Calculated properties

formula; space group; case; theory; remark; atomic volume [Å³/atom]; observed
HfTiO4; P-4m2; -; PBE; -; 11; -
InHg2; I4/mmm, #139; -; PBE+D3(BJ); -; 25; -
ordered Sr0.5Ca0.5Cd2Bi2; P2/m, #10; -3% (001) biaxial strain; PBEsol; -; 30; -
CoCrLi2P2; P-4m2, #115; -; PET-OMat-S (machine-learned potential); -; 14; -
BiSrSbO6; P312, #149; at 5 GPa; PBEsol; -; 14; -
MoTiS4; P-6m2, #187; -3% (0001) biaxial strain; GFN1-xTB (tight binding); doubtful: it relaxed to a cell whose proportions differ from the given one's by over 8%; 17; -
zinc blende gallium arsenide; F-43m, #216; +2% (001) biaxial strain; LDA; -; 23; unstrained GaAs (F-43m): volume 22.59 Å³/atom (diffraction)
AlInCdO4; R3m, #160; uniaxially strained by +1% along [0001]; PBE; -; 13; -
PbCdLi2; Fm-3m, #225; -; PBEsol; -; 19; volume 18.71 Å³/atom (diffraction)
Co3NiSi8; Pmmm; +1.5% uniaxial strain along [100]; PBE; -; 13; -
hcp hafnium; P63/mmc, #194; -; r2SCAN; -; 22; volume 22.35 Å³/atom (diffraction)
TaNb5AsP5; Cm; -; PET-MAD-S 1.6 (machine-learned potential); -; 16; -
Co4HfZrSi4; Cmmm; -; PET-OMat-S (machine-learned potential); -; 13; -
Cu6ZnGe; P-6m2; +1.6% biaxial strain in the (0001) plane; PET-OMAD-S (machine-learned potential); -; 12; -
Ga7PAs6; R3m; -2.4% biaxial strain in the (0001) plane; PBE; -; 22; -
VZnNa2O4; P-6m2, #187; -; r2SCAN; -; 13; -